Computed values

crystal; space group; system; method; remark; result; measured
Ag₂CdSiSe₄; I4̄2m; +0.5% uniaxial strain parallel to [001]; MS2; -; theoretical direct band gap 0.773 eV; -
SnPtS2Se2; P-3m1; +2% biaxial strain in the (0001) plane, other dimensions held; rev-vdW-DF2; -; minimum optical phonon frequency ω_min at the Γ point (imaginary modes negative) 26.74 1/cm; -
VNi₂; Cmcm; -; AM05; doubtful: it includes the strain energy of another functional's geometry; heat of formation -0.24 eV per atom; -
Cd2Zn4S3Se3; P3m1; -; DD-PBE0; -; theoretical energy band gap 1.80 eV; -
Mg₆Ti₂NbPb₃; C2/m; -; LDA; -; "electronic density of states near the Fermi level (within about 0.4 eV) 0.701 states/eV per atom; mixing enthalpy with respect to P4/mmm Mg₂TiPb and P4/mmm Mg₂NbPb -2.151 meV atom⁻¹"; -
Mg₂SiTe₃Se; Cm; -; SevenNet-0 (machine-learned potential); doubtful: it relaxed to a cell whose proportions differ from the given one's by over 8%; bulk modulus B 23 GPa; -
LaNiCu₂; R3m; -; PBEsol; without LO-TO splitting; top zone-centre optical mode 252 1/cm; -
CsKBr₂; R3̄m; -; HSE12; -; conduction-band effective mass 0.38 m_0; -
Cr3Si-type Nb₃Sb; -; -; PET-MAD-S 1.6 (machine-learned potential); -; atomic volume 18.5 Å³ per atom; volume 18.24 Å³/atom (diffraction)
CsNaS; P6₃/mmc; -; PBEsol; -; atomic volume 31.2 Å³ per atom; CsNaS (P4/nmm): volume 30.43 Å³/atom (diffraction)
AlInSi₂O₇; C2; -; PBEsol; -; heat of formation -2.61 eV per atom; -
In₂AlSb₃; I4̄m2; -; PET-OMAD-S (machine-learned potential); -; "shear modulus (VRH average) 23.26 GPa; modulus of elasticity (Hill average) 59.70 GPa; C11 81.52 GPa; C12 21.10 GPa; C13 35.85 GPa; C33 64.28 GPa"; -
BaAuSn; P6₃/mmc; -; PET-MAD-S 1.6 (machine-learned potential); -; atomic volume 31.7 Å³ per atom; -
CsSrCO₃F; P6̄m2; biaxial ε∥ = -0.75%, (112̄0) plane; PBEsol; -; atomic volume 17.1 Å³ per atom; -
Rb₂NaRhI₄Br₂; C2/m; at 2 GPa; r2SCAN; -; atomic volume 33.1 Å³ per atom; -
SrSiO3; Pm-3m; -; DD-r²SCANH; -; theoretical energy band gap 6.25 eV; -
InGeP; Cm; -; LDA; -; heat of formation 0.20 eV per atom; -
Li₃WO₃F₃; R3; -; evGW0@r²SCAN; -; theoretical energy band gap 8.14 eV; -
GaAl3N2P2; P3m1; +1.5% biaxial strain in the (0001) plane; PBEsol; without LO-TO splitting; top zone-centre optical mode 680 1/cm; -
Mg₃Te₂S; Cc; -; HSE06; -; theoretical energy band gap 3.17 eV; -
PtN₂O₂; R3̄m; at 3 GPa; LDA; -; atomic volume 11.5 Å³ per atom; -
Cu4AlSn; F-43m; -; HSE06; -; theoretical energy band gap 0.00 eV; -
Cs2AsCl5; I4mm; on the lattice of Fr2AsCl5; PBEsol; -; "minimum optical phonon frequency ω_min at the Γ point (imaginary modes negative) 34.31 1/cm; direction-averaged optical dielectric constant 2.877; polarization-averaged long-wavelength refractive index 1.696; Δn (ne − no) -0.133"; -
Na₄GaI₃Cl₂; Cm; -; r2SCAN; -; theoretical energy band gap 3.73 eV; -